At the r2SCAN+rVV10 level, ZnMnGa4S8 (space group P-4) shows a largest atomic magnetic moment of 4.15 μ_B, a volume magnetization μ_0M of 0.00 T and a ferromagnetic stabilization energy relative to the lowest competing magnetic order of -8 meV per magnetic atom.

According to r2SCAN+U, Ba4MnTiO8 (space group Cmmm) has a largest atomic magnetic moment of 2.64 μ_B, a volume magnetization μ_0M of 0.00 T and a ferromagnetic stabilization energy relative to the lowest competing magnetic order of -6 meV per magnetic atom.

At the DFT-r2SCAN level, PuNi3-type ThFe3 (space group R-3m) shows a largest atomic magnetic moment of 2.75 μ_B, a volume magnetization μ_0M of 1.16 T and a ferromagnetic stabilization energy relative to the lowest competing magnetic order of 29 meV per magnetic atom. When it is measured, the saturation moment per atom is 1.03 μB (PuNi3 type, 0 K).

At the r2SCAN+U level, Mn3WO6 (space group R-3) (remark: the magnetic order is undecided) shows a largest atomic magnetic moment of 4.14 μ_B, a volume magnetization μ_0M of 0.49 T and a ferromagnetic stabilization energy relative to the lowest competing magnetic order of -13 meV per magnetic atom. In the lab, Mn3WO6 (Ni3TeO6-type, R3) shows an ordered moment of 4.4 μB (for Mn, 5 K, neutron powder diffraction).

At the DFT-r2SCAN level, Fe7Ir (space group Im-3m) shows a largest atomic magnetic moment of 2.92 μ_B, a volume magnetization μ_0M of 2.38 T, an absolute spin polarisation at the Fermi level of 66 % and a ferromagnetic stabilization energy relative to the lowest competing magnetic order of 159 meV per magnetic atom.

According to DFT-r2SCAN, V6CrSi (space group Pm-3) has a largest atomic magnetic moment of 1.74 μ_B, a volume magnetization μ_0M of 0.02 T, an absolute spin polarisation at the Fermi level of 6 % and a ferromagnetic stabilization energy relative to the lowest competing magnetic order of 88 meV per magnetic atom.

According to r2SCAN+U, CuNiMnO4 (space group Imma) (remark: the magnetic order is undecided) has a largest atomic magnetic moment of 2.66 μ_B, a volume magnetization μ_0M of 0.00 T and a ferromagnetic stabilization energy relative to the lowest competing magnetic order of -57 meV per magnetic atom.

According to DFT-r2SCAN, Sc3Co2ZnIn3 (space group P-6) (remark: the magnetic order is undecided) has a largest atomic magnetic moment of 1.13 μ_B, a volume magnetization μ_0M of 0.05 T, an absolute spin polarisation at the Fermi level of 20 % and a ferromagnetic stabilization energy relative to the lowest competing magnetic order of -9 meV per magnetic atom.

According to r2SCAN+U, Fe2P2O7 (space group P-1) has a largest atomic magnetic moment of 3.42 μ_B, a volume magnetization μ_0M of 0.00 T and a ferromagnetic stabilization energy relative to the lowest competing magnetic order of -3 meV per magnetic atom.

At the DFT-r2SCAN level, Ba4SnSb (space group I4mm) (remark: the magnetic order is undecided) shows a largest atomic magnetic moment of 0.09 μ_B, a volume magnetization μ_0M of 0.03 T and an absolute spin polarisation at the Fermi level of 8 %.

At the r2SCAN+U level, NiTaO3 (space group P-1) shows a largest atomic magnetic moment of 0.96 μ_B, a volume magnetization μ_0M of 0.00 T and a ferromagnetic stabilization energy relative to the lowest competing magnetic order of -3 meV per magnetic atom.

According to r2SCAN+U, Ca6MnAl(BO3)6 (space group P-1) (remark: the magnetic order is undecided) has a largest atomic magnetic moment of 3.34 μ_B, a volume magnetization μ_0M of 0.14 T and a ferromagnetic stabilization energy relative to the lowest competing magnetic order of 0.0 meV per magnetic atom.

At the DFT-r2SCAN level, TbFeAl (space group Amm2) (remark: 4f moments left out) shows a largest atomic magnetic moment of 2.84 μ_B, a volume magnetization μ_0M of 0.15 T, an absolute spin polarisation at the Fermi level of 4 % and a ferromagnetic stabilization energy relative to the lowest competing magnetic order of -11 meV per magnetic atom. Experimentally, TbFeAl (MgZn2 type, P63/mmc) has a saturation moment per atom of 2.15 μB.

According to DFT-r2SCAN, MnPtZn2 (space group Fm-3m) has a largest atomic magnetic moment of 3.91 μ_B, a volume magnetization μ_0M of 0.81 T, an absolute spin polarisation at the Fermi level of 2 % and a ferromagnetic stabilization energy relative to the lowest competing magnetic order of 124 meV per magnetic atom.

At the DFT-r2SCAN level, LiMn2Al8 (space group Cm) shows a largest atomic magnetic moment of 2.55 μ_B, a volume magnetization μ_0M of 0.00 T, an absolute spin polarisation at the Fermi level of 0.00 % and a ferromagnetic stabilization energy relative to the lowest competing magnetic order of -62 meV per magnetic atom.

At the DFT-r2SCAN level, TiV3 (space group Fm-3m) shows a largest atomic magnetic moment of 1.71 μ_B, a volume magnetization μ_0M of 0.17 T and an absolute spin polarisation at the Fermi level of 3 %.